PBE gives TiMn2 (#194) an E_f of -0.30 eV per atom. As measured, TiMn2 (P63/mmc) has a formation enthalpy of -87 kJ/mol (give or take 0.023, at 298 K, by drop calorimetry).
HSE06@PBE predicts that a two-dimensional structure of ordered InSe0.75S0.25 (remark: doubtful) has an electron affinity of 4.31 eV.
LDA gives Al2NP (#156) (-1% isotropic strain within the (0001) plane) a frequency of the lowest Γ-point optical mode (negative values denote imaginary frequencies) of 150.6 cm-1.
MACE-MPA-0 (machine-learned potential) gives MgCdZnO3 (P3m1) a polycrystalline shear modulus in the Voigt-Reuss-Hill approximation of 27.38 GPa, a Young's modulus E in the Hill approximation of 75.53 GPa, an elastic modulus C11 of 142.6 GPa, an elastic modulus C12 of 79.53 GPa, an elastic modulus C13 of 82.20 GPa and an elastic modulus C33 of 168.5 GPa.